1. Fe2CoPd [Cmcm], (001)-oriented surface, 8.1 Å slab: optB88-vdW density of states within about 0.2 eV of the Fermi level 0.880 states/eV per atom, spin polarisation near the Fermi level -64.41 %, largest spin moment on one atom 3.040 μB
2. IrCuAl2 [P63mc]: DFT-PBE density of states within about 0.2 eV of the Fermi level 0.405 states/eV per atom
3. CeAlSi [I41md]: DFT-PBEsol density of states within about 0.2 eV of the Fermi level 2.002 states/eV per atom, spin polarisation near the Fermi level 70.49 %, largest spin moment on one atom 0.692 μB [experiment: ordered moment = 1.2 μB (single crystal, for Ce, 1.4 K, single-crystal neutron diffraction)]
4. FeRu3 [P63/mmc]: DFT-r2SCAN density of states within about 0.2 eV of the Fermi level 0.837 states/eV per atom
5. L12-ordered Fe3Pt, (111)-oriented surface, 4.2 Å slab: DFT-PBEsol density of states within about 0.2 eV of the Fermi level 1.318 states/eV per atom, spin polarisation near the Fermi level -64.09 %, largest spin moment on one atom 2.777 μB
6. SrCu2Sb2 [P4/nmm], (100)-oriented surface, 4.6 Å slab: vdW-DF density of states within about 0.2 eV of the Fermi level 0.505 states/eV per atom
7. germanium diselenide [P-3m1], 2D form, 2L: PBE+D3(BJ) density of states within about 0.2 eV of the Fermi level 0.254 states/eV per atom
8. Ni2SeTe [R3m]: PBE+D3(BJ) density of states within about 0.2 eV of the Fermi level 0.703 states/eV per atom, mean Fermi velocity 4.611 10⁵ m/s